Simulation summary

formula; symmetry; functional; remark; result; observed
PbBa₅S₆; C2/m; r2SCAN+rVV10 shifted to the HSE06 gap; -; "onset of direct absorption at 1 per μm 3.38 eV; computed onset above band gap 0.31 eV; onset of direct absorption at 10 per μm 3.97 eV; direct absorption at 589 nm 0.00 per μm; efficiency of an ideal solar cell 0.5 μm thick by direct absorption 1.8 %"; -
perovskite CrDyO₃; -; HSE06; 4f levels left out; computed least direct gap 4.50 eV; band gap 3.28 eV (powder, UV-Vis diffuse reflectance)
Zn₆Cu₆Sr; Immm; r²SCAN; -; "field gradient Vzz (Sr) 4.05 ×10²¹ V/m²; field gradient's asymmetry (Sr) 0.04; quadrupole coupling size (Sr) 29.9 MHz; highest NQR line (Sr) 4.97 MHz"; -
Ba3Rh7P2; R-3m; r²SCAN; -; "elastic constant (C11) 150 GPa; elastic constant (C12) 48.1 GPa; elastic constant (C13) 74.0 GPa; elastic constant (C33) 184 GPa; elastic constant (C44) 31.3 GPa; elastic constant (C14) 5.1 GPa"; -